[PBEsol] Ti4CdAlC2 [P-6m2], +1.6% biaxial strain in the (10-10) plane: density of states within about 0.2 eV of the Fermi level = 0.531 states/eV per atom, energy relative to the unstrained cell = 6.138 meV/atom, mean in-plane stress, positive in tension = 4.413 GPa
[PBEsol] rock salt GdN: density of states within about 0.2 eV of the Fermi level = 0.058 states/eV per atom, spin polarisation near the Fermi level = 72.44 %, largest spin moment on one atom = 6.810 μB [experimental value: GdN (Fm-3m): ordered moment 7 μB (film, 79.4 nm, for Gd, SQUID saturation magnetisation)]
[WC] SrCaRu2O6 [Imm2], +2% uniaxial strain along [100]: density of states within about 0.2 eV of the Fermi level = 0.526 states/eV per atom, spin polarisation near the Fermi level = -26.85 %, largest spin moment on one atom = 1.212 μB
[PBEsol] Mo, under 6 GPa: density of states within about 0.2 eV of the Fermi level = 0.608 states/eV per atom, mean Fermi velocity = 8.220 10⁵ m/s, melting point = 2973 K [experimental value: Mo (Im-3m) at ambient pressure: melting point 2896 K (CRC Handbook value)]